[LDA] MgZnO2 (space group R-3m), -0.5% isotropic strain within the (0001) plane: volume = 9.2 Å3/atom
[PET-OMat-S (machine-learned potential)] Ta2NbC3 (space group C2/m), uniaxial [001] strain of +1.6%: volume = 11.4 Å3/atom
[LDA] rock-salt vanadium nitride: volume = 8.3 Å3/atom [experimental value: volume 8.77 Å³/atom (diffraction)]
[PBE+D3(BJ)] HfTaSSe3 (space group P3m1): volume = 21.9 Å3/atom
[PBEsol] NbSiC2 (space group Pm), +3.6% isotropic strain within the (001) plane: volume = 12.2 Å3/atom
[SevenNet-0 (machine-learned potential)] SrCaNb2O6 (space group I-42m): volume = 13.2 Å3/atom
[r2SCAN] YSc2In3N6 (space group P4mm), P4mm ordering, 0% unlike pairs: volume = 12.6 Å3/atom
[PBE] SnSi7 (space group R3m): volume = 22.1 Å3/atom
[r2SCAN] CdHgS2 (space group R3m): volume = 25.8 Å3/atom
[PET-MAD-S 1.6 (machine-learned potential)] W2CoPtP2 (space group Pmn21): volume = 13.3 Å3/atom
[PBE] Ca3Fe2AlSi3 (space group P63/mmc): volume = 20.8 Å3/atom
[SevenNet-0 (machine-learned potential)] MoWRh3Co3 (space group P-4m2): volume = 13.2 Å3/atom
[PBEsol] cubic vanadium monoxide (remark: not the ground state; doubtful): volume = 8.8 Å3/atom [experimental value: volume 8.74 Å³/atom (diffraction)]
[PET-OMAD-S+D3(BJ) (machine-learned potential)] WMo3S4Se4 (space group Pm), -1% biaxial strain in the (001) plane: volume = 17.3 Å3/atom
[rigid-ion Morse (force field)] Ba2TiSnO6 (space group Pmm2), at a pressure of 6 GPa (remark: doubtful): volume = 13.0 Å3/atom
[PET-OMat-S (machine-learned potential)] NiAs-type CrTe (space group P63/mmc): volume = 23.3 Å3/atom [experimental value: volume 21.31 Å³/atom (diffraction)]
[PBEsol] NbMo3As4 (space group Pm), +1% isotropic strain within the (001) plane: volume = 16.4 Å3/atom
[CHGNet 0.3.0 (machine-learned potential)] In6TeO12 (space group R-3): volume = 12.8 Å3/atom
[PBEsol] GaAl (space group R-3m): volume = 16.8 Å3/atom
[r2SCAN] BaSnO2S (space group P4/mmm): volume = 18.0 Å3/atom
[PBE] HfMoCo4 (space group F-43m): volume = 12.8 Å3/atom
[MACE-MPA-0+D3(BJ) (machine-learned potential)] indium vanadate (InVO4) (space group Cmmm): volume = 11.5 Å3/atom [experimental value: InVO4 (Cmcm): volume 13.53 Å³/atom (diffraction)]
[MACE-MPA-0 (machine-learned potential)] CdZn6O7 (space group C2/m): volume = 10.7 Å3/atom
[PET-OMAD-S+D3(BJ) (machine-learned potential)] Al3P2As (space group P3m1), uniaxial [0001] strain of +1%: volume = 20.8 Å3/atom